We ran PBEsol on O6 Sn1 Sr2 Ti1 [Fm-3m, no. 225] and found that its volume per atom is 13 Å3/atom.

We ran HSE06 on a (010) slab of Ca1 O5 Te1 Zn1 [C2/c, no. 15] (slab thickness = 9.2 Å) and found that its valence band maximum below the vacuum level is 7.1 eV.

When a (110) slab of Nb5 Ru3 [P4/mmm, no. 123] (slab thickness = 11.2 Å) is calculated with HSE06, the calculated band gap is 0.0 eV.

We ran HSE06 on the (100) surface of CoPSe [P21/c] (16.6 Å film) (remark: doubtful: it includes the strain energy of another functional's geometry) and found that its surface formation energy is 0.6 J m⁻².

When the (100) surface of Zn3SSeTe [Imm2] (4.0 Å film) is calculated with PBEsol, the calculated band gap is 1.9 eV.

We ran r2SCAN on Fe3S4 [C2/m] and found that its volume per atom is 14 Å3/atom. In the lab, Fe3S4 (R-3m) shows a volume of 17.13 Å³/atom (diffraction).

We ran r2SCAN on Ta_Hf in Fe1 Hf1 Zn4 [F-43m, no. 216] (on 1 of 4 sublattice sites) and found that its lattice parameter a is 7.012 Å and its average distance from the dopant site to its 16 nearest neighbors is 2.904 Å.

We ran r2SCAN+D4 on neutral V_Al in ordered Ga0.75Al0.25Se0.5S0.5 [P3m1, no. 156] (cell size N_atoms = 32) and found that its calculated width of the largest electronic gap close to EF is 0.973 eV and its calculated gap between the highest occupied and lowest unoccupied levels is 0.000 eV.

We ran SevenNet-l3i5 (machine-learned potential) on Bi1 Co1 Cu1 Sn1 [P3m1, no. 156] and found that its softest optical mode frequency at q = 0 (negative if unstable) is 92.92 cm^-1.

When TiNi2Si6 [P-3m1] is calculated with optB88-vdW, the DOS within ~0.4 eV of EF is 0.395 states/eV per atom.

When neutral Rh_Al (8-fold site) in Al3 Rh1 [P42/mnm, no. 136] (Rh-rich limit, 32-atom supercell) is calculated with PBEsol, the energy of formation is -1.0 eV.

When In2 N4 Sc1 Y1 [C2/m, no. 12] is calculated with DD-RSH-CAM, the calculated width of the largest electronic gap close to EF is 2.378 eV and the calculated gap between the highest occupied and lowest unoccupied levels is 2.378 eV.

We ran PBEsol on a (110) slab of Co4 Ir1 [I4/m, no. 87] (slab thickness = 7.9 Å) and found that its magnetic moment per atom is 1.4 Bohr magnetons per atom.

We ran mBEEF on Cu2 Ga1 Ti1 [Fm-3m, no. 225] and found that its DOS within ~0.2 eV of EF is 0.389 states/eV per atom and its avg. Fermi velocity vF is 5.414 10⁵ m/s.

When a (100) slab of Pt4 V1 [I4/m, no. 87] (slab thickness = 9.2 Å) is calculated with PET-OMat-S (machine-learned potential), the surface formation energy is 2.2 J m⁻².

When a (010) slab of Bi1 La1 O3 [P21/c, no. 14] (slab thickness = 12.7 Å) is calculated with HISS+SOC (remark: doubtful: the cells may differ in a second way, such as a distortion that only some of them made, so their differences needn't come from the stated change), the valence band maximum below the vacuum level is 5.7 eV.

When a (11-20) slab of Cu1 Ir4 Ru1 W2 [P3m1, no. 156] (slab thickness = 4.1 Å) is calculated with MACE-MPA-0 (machine-learned potential), the surface formation energy is 2.7 J m⁻².

When a neutral H interstitial in Cu9ZnGa2 [P4/mmm] (48-atom cell) is calculated with r2SCAN, the DOS within ~0.4 eV of EF is 0.266 states/eV per atom.

When a neutral Ga interstitial in Y3TiGa12 [P4/mmm] (32-atom cell, from the pure elements) is calculated with LDA (remark: doubtful: it includes the strain energy of another functional's geometry), the energy of formation is 0.1 eV.

We ran HSEsol on an ultrathin sheet of Bi1 S2 Sb3 Te4 [Pm, no. 6] (2-layer-thick film) and found that its calculated band gap is 0.8 eV.

We ran rev-vdW-DF2 on a (101) slab of Al1 Co3 Pt2 [P4/mmm, no. 123] (slab thickness = 10.4 Å) and found that its magnetic moment per atom is 0.8 Bohr magnetons per atom.

We ran PBEsol on In2 Mg1 O6 Zn2 [Cm, no. 8] and found that its directionally averaged hole effective mass (harmonic mean) is 0.683 m₀.

When the (100) surface of InGa2Sn [P4/nmm] (7.4 Å film) is calculated with HSE06, the work function φ is 4.0 eV.

When Al1 Ca2 Sr1 [P4/mmm, no. 123] is calculated with PBEsol (remark: without LO-TO splitting), the maximum zone-center phonon frequency (no LO-TO splitting) is 208 cm^-1.

We ran PBEsol on Ba2MgAs2 [Ibam] (remark: doubtful: it relaxed to a cell whose proportions differ from the given one's by over 8%) and found that its calculated width of the largest electronic gap close to EF is 0.562 eV and its calculated gap between the highest occupied and lowest unoccupied levels is 0.562 eV.

We ran DD-RSH-CAM on InGa3P3As [R3m] and found that its calculated width of the largest electronic gap close to EF is 1.150 eV and its calculated gap between the highest occupied and lowest unoccupied levels is 1.150 eV.

When Ga4 Nb1 Ti1 V4 [P4/m, no. 83] is calculated with r2SCAN, the calculated band gap is 0.0 eV.

When ordered In0.6Ga0.4N [I-4m2, no. 119] is calculated with WC, the calculated gap between the highest occupied and lowest unoccupied levels is 0.183 eV.

We ran N12-SX on the (100) surface of Pb5S4Te [Immm] (8.5 Å film) and found that its valence band maximum below the vacuum level is 4.3 eV.

We ran r2SCAN on NbWMo2C2 [P21] and found that its lattice parameter a is 5.244 Å, its b lattice parameter is 4.784 Å, its c-axis lattice parameter is 6.106 Å, its crystal density is 10.68 g/cc, its nearest-neighbor distance averaged over all atoms is 2.105 Å and its lattice parameter β (conventional cell) is 90.15 degrees.

When H6 Li2 O3 S1 [Amm2, no. 38] is calculated with r2SCAN+D3(BJ), the ΔEf is -1.2 eV atom⁻¹.

When Rb2NaIrCl6 [P-3m1] is calculated with r2SCAN, the ΔEf is -1.6 eV atom⁻¹.